First-principles data

1. SnC (P63mc), at 4 GPa: HSE06@PBE theoretical minimum direct band gap 1.886 eV
2. monoclinic Sc₂Al₃BN₆ (No. 8): GGA-PBEsol harmonic mean of the directional hole effective masses 3.997 m_0
3. monoclinic MgSn₃O₄ (No. 8): GW (G0W0@PBE) theoretical minimum direct band gap 1.879 eV
4. orthorhombic ordered Ta₀.₅Nb₀.₅N (No. 44): GGA-PBEsol maximum first-shell bond length around niobium 2.258 Å
5. tetragonal lanthanum copper oxysulfide (No. 129), uniaxial strain ε = +1.5% along [110]: PET-MAD-S 1.6 (machine-learned potential) average volume per atom 17 Å³/atom; vs measured: unstrained LaCuOS (P4/nmm): volume = 17.00 Å³/atom (diffraction)
6. SnBiSbTe₄, nanosheet, biaxially strained in plane by +2%: HSE06@PBE theoretical band-gap energy 0.8 eV
7. InGa2Sb2As (Imm2): PET-MAD-S 1.6 (machine-learned potential) elastic Debye temperature θ_D 245.5 K
8. orthorhombic Ru₂CuNi (No. 47), -1.5% (001) biaxial strain: PW91 electronic density of states near the Fermi level (within about 0.2 eV) 1.122 states/eV per atom, mean Fermi velocity ⟨v_F⟩ 3.394 10⁵ m/s
9. orthorhombic Ti₃VSi₈ (No. 38), -2.4% (001) biaxial strain: LDA electronic density of states near the Fermi level (within about 0.4 eV) 0.355 states/eV per atom, strain energy E_s 20.16 meV atom⁻¹, average in-plane normal stress (+ tensile, − compressive) -10.46 GPa
10. SrReSbBi (I4/mmm): MACE-MPA-0 (machine-learned potential) (remark: doubtful: it relaxed to a cell whose proportions differ from the given one's by over 8%; without LO-TO splitting) highest Γ-point phonon frequency 143 1/cm
11. 4H-germanium carbide, starting from P63mc structure 2: HSE03 theoretical band-gap energy 2.8 eV
12. monoclinic ordered CuInSe₁.₅S₀.₅ (No. 5), uniaxial strain ε = +1.6% along [010]: GGA-PBE (remark: doubtful) mean ε_trans -0.589 %
13. trigonal Ga₂NAs (No. 156), -1.2% (0001) biaxial strain: PET-MAD-S 1.6 (machine-learned potential) average volume per atom 16 Å³/atom
14. orthorhombic Fe₅Co₂Pd₂Pt (No. 38): EAM (force field) (remark: doubtful: it relaxed to a cell whose proportions differ from the given one's by over 8%) average volume per atom 12 Å³/atom
15. ordered HfSe₁.₅S₀.₅, nanosheet: r²SCAN E_vac − E_CBM 5.0 eV
16. NaI (Fm-3m): GW (G0W0@PBE) theoretical minimum direct band gap 5.637 eV; vs measured: band gap = 5.9 eV (rock salt, mostly low-temperature values)
17. trigonal HfVS₄ (No. 164), +1% (0001) biaxial strain: PBE+D3(BJ) electronic density of states near the Fermi level (within about 0.4 eV) 0.407 states/eV per atom, spin polarisation in the vicinity of the Fermi level 75.62 %, largest local magnetic moment (spin contribution) 1.129 μ_B, strain energy E_s 1.920 meV atom⁻¹, average in-plane normal stress (+ tensile, − compressive) 1.601 GPa
18. monoclinic ordered Hg₀.₅Zn₀.₅Se₀.₂₅Te₀.₇₅ (No. 6), +2% (001) biaxial strain: GGA-PBE unit-cell parameter a 7.875 Å, unit-cell parameter b 4.538 Å, c-axis length 14.64 Å, theoretical density 6.413 g/cm3, mean nearest-neighbor separation 2.680 Å, d_min(Zn–first shell) 2.483 Å
19. cubic Ca₂OsH₆ (No. 225), -1% (110) biaxial strain: MACE-MPA-0 (machine-learned potential) (remark: without LO-TO splitting) highest Γ-point phonon frequency 1918 1/cm
20. Al3PAs2 (P3m1): GGA-PBE harmonic mean of the directional hole effective masses 0.276 m_0
21. hexagonal sodium gallate (No. 194): GGA-PBE average volume per atom 13 Å³/atom; vs measured: NaGaO2 (Pna21): volume = 13.12 Å³/atom (diffraction)
22. Ga6AlAs6Sb (Cm), +0.8% biaxial strain in the (001) plane: GGA-PBEsol (remark: doubtful: the gap is so narrow that the bands may be inverted) harmonic mean of the directional hole effective masses 0.058 m_0
23. orthorhombic ordered Ta₀.₅Nb₀.₅MoP₂ (No. 25): PET-OMat-S (machine-learned potential) average volume per atom 15 Å³/atom
24. trigonal In₃Ga₂AlN₆ (No. 156): GGA-PBEsol unit-cell parameter a 3.340 Å, c-axis length 16.44 Å, theoretical density 6.222 g/cm3, mean nearest-neighbor separation 2.002 Å
25. Zr3Ti2Ge3 (P63/mcm): GGA-PBE (remark: doubtful: it includes the strain energy of another functional's geometry) formation energy per atom -0.8 eV per atom
26. hexagonal LiBaBi (No. 189), uniaxial strain ε = -1% along [0001]: PBE+D3 frequency of the lowest Γ-point optical mode (negative values denote imaginary frequencies) 45.94 1/cm
27. high-temperature Ru₂Ge₃, +1.5% (001) biaxial strain: SevenNet-0 (machine-learned potential) strain energy E_s 3.634 meV atom⁻¹, average in-plane normal stress (+ tensile, − compressive) 2.442 GPa
28. trigonal Si₃Ge₂Sn (No. 156), +1.2% (0001) biaxial strain: PBEsol0 theoretical band-gap energy 1.1 eV
29. Ga5InSb6 (P3m1): PET-MAD-S 1.6 (machine-learned potential) formation energy per atom -0.2 eV per atom
30. monoclinic ordered PtGe₀.₂₅Si₀.₇₅ (No. 6): MS2 (remark: doubtful: it includes the strain energy of another functional's geometry) formation energy per atom -0.5 eV per atom
31. orthorhombic Al₂NP (No. 46): MACE-MPA-0 (machine-learned potential) average volume per atom 15 Å³/atom
32. trigonal Te (P3121): GGA-PBEsol frequency of the lowest Γ-point optical mode (negative values denote imaginary frequencies) 80.25 1/cm